At the PET-OMAD-S (machine-learned potential) level, Ru3Pt (space group Imm2) (+0.75% biaxial strain in the (001) plane) shows an elastic strain energy of 2.840 meV atom⁻¹ and a mean in-plane normal stress in the tension-positive convention of 4.403 GPa.
According to rev-vdW-DF2, arsenous iodide (space group #148) (uniaxial [1-100] strain of -1.6%) has an elastic strain energy of 1.028 meV atom⁻¹ and an axial stress under uniaxial loading (tensile positive) of -0.540 GPa.
According to EAM (force field), hcp Au (space group P63/mmc) (+1.6% biaxial strain in the (11-20) plane, other dimensions held) has a lowest optical phonon frequency at Γ (imaginary shown as negative) of 54.58 cm⁻¹.
At the PBEsol level, cobalt monosilicide (space group #194) (initially NiAs-type) shows a B_0 of 199 GPa. Measurements on CoSi (P213) find a bulk modulus of 207 GPa.
At the PET-MAD-S 1.6 (machine-learned potential) level, Al3Ga5N8 (space group #156) shows a volume per atom of 11.0 Å^3/atom.
According to r2SCAN+D3(BJ), LiC (space group P63/mmc) has a volume per atom of 11.1 Å^3/atom. Measurements on LiC (Immm) find a volume of 11.99 Å³/atom (diffraction).
According to HSE06@PBE, MgZnO2 (space group P4/mmm) (+3% biaxial strain in the (001) plane) has a computed direct gap E_g,dir of 3.894 eV. Experiment gives MgZnO2 (alloy, P63mc) a band gap of 4.5 eV (film).
At the PBE level, GeN2OSi (space group #8) (ε_biax = -2.25% in the (001) plane) (remark: doubtful) shows an elastic strain energy of 12.10 meV atom⁻¹.
According to PBE, Al2LaO6Ti (space group #121) (under an applied pressure of 1.5 GPa) has a maximum site-projected spin moment of 0.710 μB.
According to PW91, GePt6Si2 (space group #189) has a DOS near E_F (about ±0.2 eV) of 0.222 states/eV per atom.
At the MACE-MPA-0 (machine-learned potential) level, InGaSe2Te (space group R3m) (remark: doubtful: it includes the strain energy of another functional's geometry) shows a formation enthalpy of -0.36 eV per atom.
At the PBEsol level, Cu3NiPt (space group #160) (under biaxial strain of +3% in the (0001) plane, other dimensions fixed) shows a DOS near E_F (about ±0.2 eV) of 0.840 states/eV per atom, a degree of spin polarisation around E_F of -47.28 %, a maximum site-projected spin moment of 0.463 μB, an elastic strain energy of 30.38 meV atom⁻¹ and a mean in-plane normal stress in the tension-positive convention of 12.18 GPa.